When hcp Ag (P63/mmc) is calculated with rSCAN, the DOS within ~0.2 eV of E_F is 0.266 states/eV per atom and the Fermi velocity averaged over the Fermi surface is 13.72 10⁵ m/s.
When InAuPdSb (P3m1) (same cell size and shape as InAuCuSb) is calculated with GGA-PBEsol, the mean nearest-neighbour distance is 2.674 Å and the average distance from the Pd site to its 8 nearest neighbors is 2.700 Å.
When In (I4/mmm) (+1% biaxial strain in the (110) plane) is calculated with GGA-PBEsol, the intrinsic resistivity at 300 K is 7.6 μΩ-cm. In the lab, unstrained In (face-centred tetragonal, I4/mmm) shows a resistivity of 8.8 μΩ cm.
When perovskite potassium magnesium fluoride (biaxially strained by +1.6% in the (001) plane) is calculated with GGA-PBEsol (remark: without LO-TO splitting), the top zone-centre optical mode is 498 1/cm. In the lab, KMgF3 (Pm-3m) shows a highest zone-centre phonon of 457 cm⁻¹ (at room temperature, by far-infrared reflectivity, on a single crystal).
When tetragonal silicon disulfide (biaxially strained by -4.5% in the (001) plane) is calculated with GGA-PBEsol, the elastic modulus C33 is 63.41 GPa, the elastic modulus C44 is 39.97 GPa, the strain energy is 5.840 meV atom⁻¹, the ⟨σ_∥⟩ (tension positive) is -0.947 GPa, the Hill-averaged Poisson ratio is 0.216 and the isotropic aggregate V_P is 4.952 km s⁻¹.
We ran GGA-PBEsol on TiMoN (I41md) (on the lattice of WMoN) and found that its theoretical band gap E_g is 0.00 eV.
When AlB2-type magnesium diboride (P6/mmm) (uniaxially strained by -1.6% along [0001]) is calculated with r²SCAN, the average volume per atom is 9.4 A^3/atom. In the lab, unstrained MgB2 (P6/mmm) shows a volume of 9.68 Å³/atom (diffraction).
We ran SCAN on ZrMoC₂ (P6̄m2) (remark: doubtful: it includes the strain energy of another functional's geometry) and found that its enthalpy of formation is -0.46 eV/atom.
We ran DFT-LDA on GaAl₂As₂Sb (I4̄m2) (remark: doubtful) and found that its conduction-band effective mass is 0.08 m_0.
We ran LDA (VWN) on Cs2AgBiCl6 double perovskite (Fm-3m) and found that its theoretical smallest direct gap is 2.626 eV.
When rock-salt yttrium monosulfide (uniaxially strained by -1% along [110]) is calculated with GGA-PBEsol, the average volume per atom is 20.3 A^3/atom. When unstrained YS (Fm-3m) is measured, the volume is 20.65 Å³/atom (diffraction).
We ran AM05 on face-centered cubic iridium (uniaxially strained by +2.4% along [001]) and found that its basal-plane resistivity scaling figure of merit (ρ_0λ) is 3.800 10⁻¹⁶ Ω m² and its ρλ figure of merit for c-axis transport is 3.564 10⁻¹⁶ Ω m².